NbRuCo2 (P4/mmm), lattice fixed to that of VRuCo2 | BEEF-vdW (remark: without LO-TO splitting) | highest optical phonon frequency at Γ: 290 cm^-1
LuVS4 (C2/c), lattice fixed to that of LuNbS4 | DFT-r2SCAN (remark: without LO-TO splitting) | highest optical phonon frequency at Γ: 418 cm^-1
zinc-blende cadmium sulphide, uniaxially strained by +1% along [001] | DFT-PBEsol (remark: without LO-TO splitting) | highest optical phonon frequency at Γ: 234 cm^-1 [experimental value: CdS (F-43m): highest zone-centre phonon = 246 cm⁻¹ (film, 4.1 nm, 100 K, in situ resonant Raman)]
K3LuNb2O8 (P-3m1) | SevenNet-0 (machine-learned potential) (remark: without LO-TO splitting) | highest optical phonon frequency at Γ: 871 cm^-1
In2GaN3 (Cmc21) | DFT-r2SCAN (remark: without LO-TO splitting) | highest optical phonon frequency at Γ: 655 cm^-1
chalcopyrite copper gallium telluride | AM05 (remark: without LO-TO splitting) | highest optical phonon frequency at Γ: 209 cm^-1
MoCu2Au2 (P-3m1), lattice fixed to that of MoPd2Au2 | DFT-r2SCAN (remark: without LO-TO splitting) | highest optical phonon frequency at Γ: 215 cm^-1
LuAl2Si2 (P-3m1), biaxially strained by -1.6% in the (0001) plane | DFT-r2SCAN (remark: without LO-TO splitting) | highest optical phonon frequency at Γ: 405 cm^-1
Sr2SiN2F2 (P-3m1) | PET-MAD-S 1.6 (machine-learned potential) (remark: without LO-TO splitting) | highest optical phonon frequency at Γ: 1322 cm^-1
MgZn4O5 (I-4m2) | MACE-MPA-0 (machine-learned potential) (remark: without LO-TO splitting) | highest optical phonon frequency at Γ: 564 cm^-1
In3Al2GaSb6 (P31m), biaxially strained by +1.5% in the (0001) plane | DFT-PBEsol (remark: without LO-TO splitting) | highest optical phonon frequency at Γ: 291 cm^-1
Ba4BiSb3O10 (P1) | DFT-r2SCAN (remark: without LO-TO splitting) | highest optical phonon frequency at Γ: 657 cm^-1